Simulation summary

| Crystal | Symmetry | Case | Method | Calculated bandgap energy [eV] | experimental value |
|---|---|---|---|---|---|
| orthorhombic PbSiN2 | Pna21, #33 | - | DD-r²SCANH with spin-orbit coupling | 2.11 | - |
| rhombohedral CuLuO2 | R-3m, #166 | - | DD-r²SCANH with spin-orbit coupling | 4.51 | - |
| TlSe-type thallium indium sulfide | - | - | an optimally tuned hybrid with spin-orbit coupling | 1.39 | TlInS2 (C2/c): band gap = 2.2 eV (indirect) |
| tetragonal BeIr3Ni2 | P4/mmm, #123 | - | r2SCAN meta-GGA | 0.00 | - |
| trigonal Al6Cu2OsNi | P3m1, #156 | - | r2SCAN meta-GGA | 0.00 | - |
| trigonal PdAg2Cl6 | P-31m, #162 | - | HSE06 hybrid DFT | 1.70 | - |
| triclinic cadmium orthovanadate | P-1, #2 | - | r2SCAN meta-GGA | 2.94 | - |
| ScTiC2 | P63/mmc | no spin | r2SCAN meta-GGA | 0.00 | - |
| CoAlSb2Se6 | Pmc21 | - | HSE06 hybrid DFT | 1.17 | - |
| orthorhombic ScLiRb2Sb2 | Pccm, #49 | - | HSE06 hybrid DFT | 1.48 | - |
| rhombohedral FeHg3F6 | R32, #155 | - | r²SCAN+U | 1.83 | - |
| monoclinic Pb7Tl2Na2Cs4 | C2, #5 | - | HSE06 hybrid DFT | 1.07 | - |
| tetragonal BiAgOS | P4/nmm, #129 | - | HSE06 hybrid DFT | 1.37 | band gap = 1.5 eV (tetragonal ZrSiCuAs type, powder, diffuse reflectance UV-Vis) |
| orthorhombic RuReP | Pnma, #62 | - | r2SCAN meta-GGA | 0.00 | - |
| BaCu2O2Br | I4/m | - | r²SCAN+rVV10 | 0.00 | - |
| monoclinic BiBa2TlTe4 | C2/m, #12 | - | HSE06 hybrid DFT | 1.35 | - |
| monoclinic GaCs6Sb3 | P21/m, #11 | - | DFT (PBE) | 0.46 | - |
| V3CrSi8 | C222 | - | r2SCAN meta-GGA | 0.00 | - |
| monoclinic hafnium dioxide | P21/c, #14 | - | r2SCAN meta-GGA | 4.59 | band gap = 5.8 eV (monoclinic) |
| tetragonal CoSrLiO3 | P4/mmm, #123 | - | r²SCAN+U | 0.00 | - |
| rhombohedral NaEuC2O6 | R-3, #148 | - | r2SCAN meta-GGA | 0.28 | - |
| K3NBr6 | C2/m | start: HSE06 | GW (G0W0@HSE06) | 4.60 | - |
| cubic MnLiN | F-43m, #216 | - | DFT (PBE) | 0.47 | - |
| monoclinic ZnK2GeTe4 | C2, #5 | - | HSE06 hybrid DFT | 1.64 | - |